Calculated properties

Q: What does HSE06 give for AgCdScSe3 (Cm)?
A: The theoretical direct band gap is 2.226 eV.

Q: What does r2SCAN give for Mg2SiO4 (P-3m1) (+3% biaxial strain in the (0001) plane)?
A: The theoretical Eg is 5.30 eV.
As measured, unstrained Mg2SiO4 (forsterite, Pnma) has a band gap of 8.7 eV (300 K, normal-incidence specular reflectance).

Task: estimate the PBEsol result for CsLi2BiBr6 (R-3) (remark: without LO-TO splitting).
Answer: ω_max(Γ) 256 cm⁻¹

Q: What does PET-MAD-S 1.6 (machine-learned potential) give for In4GaN3As2 (R3m)?
A: The elastic stiffness constant C44 is 29.93 GPa, the Voigt-Reuss-Hill Poisson ratio ν_VRH is 0.351, the empirical-model Hv is 4.418 GPa, the longitudinal sound velocity vl (polycrystalline) is 4.520 km/s, the transverse wave speed cT in a polycrystalline solid is 2.165 km/s and the elastic Debye temperature θD is 270.8 K.

Q: What does HSE06 give for YPdRhGe2 (I-4m2) (remark: without LO-TO splitting)?
A: The ω_max(Γ) is 270 cm⁻¹.

Task: estimate the PET-MAD-S 1.6 (machine-learned potential) result for KNa2LaI6 (R3) (remark: without LO-TO splitting).
Answer: ω_max(Γ) 152 cm⁻¹

Task: estimate the PET-MAD-S 1.6 (machine-learned potential) result for RbK3Zn2Se4 (Cm).
Answer: enthalpy of formation -1.25 eV atom⁻¹

Q: What does DD-RSH-CAM give for PdSO4 (C2/c)?
A: The theoretical Eg is 5.29 eV.

Task: estimate the r2SCAN result for HfO2 (C2/m).
Answer: shear modulus (VRH average) 57.41 GPa, E_Hill 156.5 GPa, transverse wave speed cT in a polycrystalline solid 2.656 km/s and elastic Debye temperature θD 366.8 K
Measurements on HfO2 (P21/c) find a shear modulus of 109.2 GPa (powder, sonic resonance at room temperature) and a Debye temperature of 484 K (polycrystal, from elastic constants, from sonic-resonance elastic moduli). Measurements on HfO2 (monoclinic, P21/c) find a Young's modulus of 240 GPa (298 K).

Q: What does r2SCAN give for HfZr2Zn3 (P4/mmm)?
A: The atomic volume is 18.1 Å^3/atom.

Q: What does SCAN give for Sr2Cr2OSe2F2 (I4/mmm) (at 12 GPa)?
A: The magnetic moment is 0.87 Bohr magnetons per atom.

Task: estimate the r2SCAN result for Rb2AuCuSe2 (C2/m) (+2% uniaxial strain along [001]) (remark: without LO-TO splitting).
Answer: ω_max(Γ) 308 cm⁻¹

Q: What does HSEsol+SOC give for HfTi3C2As2 (P3m1)?
A: The N(E) within ~0.2 eV of EF is 0.504 states/eV per atom.

Task: estimate the HSE12s+SOC result for Ga2PBi (I-42d).
Answer: theoretical Eg 0.24 eV

Q: What does r2SCAN+D3(BJ)-ATM give for thortveitite-type Sc2Ge2O7 (C2/m) (+1.5% biaxial strain in the (100) plane)?
A: The mean high-frequency relative permittivity is 3.576 and the static refractive index n(0) averaged over directions is 1.891.
In the lab, unstrained Sc2Ge2O7 (C2/m) shows a refractive index of 1.847.

Q: What does PBEsol give for SiSn (P3m1) (+2.4% biaxial strain in the (10-10) plane)?
A: The N(E) within ~0.2 eV of EF is 0.193 states/eV per atom, the direction-averaged ωp is 2.394 eV, the ⟨ρλ⟩ (orientational average) is 50.46 10⁻¹⁶ Ω m², the energy relative to the unstrained structure is 9.492 meV atom⁻¹ and the average in-plane stress (tensile positive) is 2.475 GPa.

Q: What does TPSSh give for HfTiGe2O8 (I-4) (at 4 GPa)?
A: The theoretical direct band gap is 3.787 eV.

Task: estimate the PET-OMat-S (machine-learned potential) result for NiSiO3 (R3c) (remark: without LO-TO splitting).
Answer: ω_max(Γ) 788 cm⁻¹

Task: estimate the PBEsol+SOC result for YBr3 (R-3).
Answer: theoretical Eg 3.62 eV

Task: estimate the HSE06 result for NbNi2Si2 (I4/mmm) (remark: without LO-TO splitting).
Answer: ω_max(Γ) 550 cm⁻¹

Task: estimate the TPSSh result for InAl2NAs2 (I-4m2) (+3% biaxial strain in the (001) plane).
Answer: theoretical Eg 0.60 eV

Task: estimate the HSEsol result for TiCoAl2 (P4/mmm).
Answer: theoretical Eg 0.00 eV

Q: What does HSE12s give for LaRu2Si2N (I4/mmm) (-1.5% uniaxial strain along [110])?
A: The atomic volume is 15.6 Å^3/atom.

Task: estimate the PBEsol result for Ta3In3Al2 (P-62m).
Answer: lowest optical phonon frequency at Γ (imaginary shown as negative) 56.08 cm⁻¹